Computed values

When SnSiSb2 (R3m) is calculated with PBE+D3(BJ), the mass per unit volume is 4.714 g/cm^3, the ⟨dNN⟩ is 2.658 Å, the lattice parameter along the a axis is 4.134 Å, the unit cell dimension c is 27.86 Å and the mean distance between the tin site and the 3 closest atoms is 2.856 Å.

When a sheet of SnReS4 is calculated with DFT-PBE, the E_vac − EF is 5.51 eV.

When alpha-PbO2-type SiO₂ is calculated with DFT-PBE (remark: without LO-TO splitting), the maximum zone-center phonon frequency (no LO-TO splitting) is 883 cm⁻¹. Measurements on SiO2 (rutile (stishovite), P42/mnm) find a highest zone-centre phonon of 967 cm⁻¹ (Raman scattering).

When tetragonal ordered Ga₀.₅Al₀.₅Sb (P4̄m2) is calculated with HSEsol+SOC, the calculated minimum vertical band gap is 0.742 eV.